Calculated properties

Task: estimate the r2SCANh result for SnBe7Cd16O24 in Pm (spin-paired calculation).
Answer: volume 12.5 Å³ per atom

Task: estimate the r2SCAN result for PtGe in P63/mmc.
Answer: volume 17.1 Å³ per atom
As measured, PtGe (Pnma) has a volume of 16.08 Å³/atom (diffraction).